Calculated properties

With Stillinger-Weber (force field), we obtain for SZn in P63mc (-1.6% biaxial strain in the (0001) plane) a volume of 19.5 Å³ per atom. As measured, unstrained SZn (16-layer polytype, P63mc) has a volume of 19.78 Å³/atom (diffraction).
Calculations on GeMg4N8Si2Sn in P1 (+1.5% uniaxial strain along [100]) with PBE yield a volume of 12.0 Å³ per atom.
Calculations on Co4MoZr in F-43m with PBEsol yield a volume of 12.4 Å³ per atom.
Calculations on HfSnTe6V in P3m1 with PBE+D3(BJ) yield a volume of 27.8 Å³ per atom.
With PBE+U, we obtain for YNiF6 in P42/mcm a volume of 12.2 Å³ per atom.
With r2SCAN+D3(BJ), we obtain for GaInSeTe in R3m a volume of 29.8 Å³ per atom.
Calculations on AlLi2Rh in F-43m with r2SCAN yield a volume of 13.3 Å³ per atom. Measurements on AlLi2Rh (F-43m) find a volume of 13.57 Å³/atom (diffraction).
Calculations on TiCo2Al in P4/mmm (+2% biaxial strain in the (001) plane) with PBE yield a volume of 12.6 Å³ per atom.